First-principles data

With r2SCAN+rVV10, we obtain for the (0001) facet of barium zirconium sulfide (BaZr₄S₈) (R3̄m, #166) a specific surface energy of 0.42 J/m^2. With DFT (r2SCAN), we obtain for the (111) surface of TiAl3-type Pd3Tl (I4/mmm) a work function of 4.52 eV. With DFT (r2SCAN), we obtain for the (101) facet of lanthanum lutetium scandium oxide (La₁₇LuSc₆O₃₆) (P1, #1) (remark: may be polar) a specific surface energy of 1.15 J/m^2. With DFT (r2SCAN), we obtain for N at an interstitial site in intermetallic FeCo₄Ga (C2/m, #12) an E_bind (single N interstitial) of -1.42 eV, a relaxation volume of one N interstitial of 7.8 Å³ and a change in total magnetization of the cell upon insertion of one N atom of -2.06 Bohr magnetons. With DFT (r2SCAN), we obtain for vanadium zinc aluminum carbide (V₆₄ZnAl₃₁C₃₂) (P6̄m2, #187) a V/N of 11.8 A^3/atom. Calculations on Cu substituting for Ga in ordered Ga₀.₇₅Al₀.₂₅N (Cm, #8) with the study of a defect (r2SCAN, against HSE06's band edges) yield a mid-gap defect formation energy in the most favourable chemical-potential limit of 3.77 eV. With DFT (r2SCAN), we obtain for intermetallic LaIn₃(110) (Pm3̄m, #221) a work function of 3.73 eV. With DFT (r2SCAN), we obtain for intermetallic Rh₆CuAl₅(100) (Cmmm, #65) a work function of 4.77 eV. Calculations on SrZnOTe(101̄0) (P6₃mc, #186) (atoms: as cut) with HSE06, as a correction to r2SCAN+rVV10 yield a HSE06 ionization potential of 4.74 eV and a HSE06 electron affinity of 1.68 eV. Calculations on PdGa (P213) with DFT (r2SCAN) yield a V/N of 14.8 A^3/atom. As measured, PdGa (P213) has a volume of 14.68 Å³/atom (295 K, diffraction). With DFT (r2SCAN), we obtain for the (021) facet of barium cadmium phosphide (Ba₂CdP₂) (Cmc2₁, #36) (remark: may be polar) a specific surface energy of 0.65 J/m^2. Calculations on Ca2BiVO6 (Cmc21) with DFT (r2SCAN) yield a K_0 of 69 GPa. With DFT (r2SCAN), we obtain for the (202̄1) facet of zirconium titanium nitride (Zr₂TiN) (P6₃/mmc, #194) a specific surface energy of 1.73 J/m^2. Calculations on strontium tin oxide (Sr₃Sn₂O₇) (Cmc2₁, #36) with DFT (r2SCAN) yield a V/N of 14.2 A^3/atom. Experiment gives Sr3Sn2O7 (Cmcm) a volume of 14.12 Å³/atom (diffraction). Calculations on the (111) surface of GdFe4Al8 (I4/mmm) with DFT (r2SCAN) yield a specific surface energy of 1.77 J/m^2. Calculations on Hf3Co8Cu (R3m) with r2SCAN, from the Fermi surface yield a direction-averaged plasma frequency of 2.82 eV.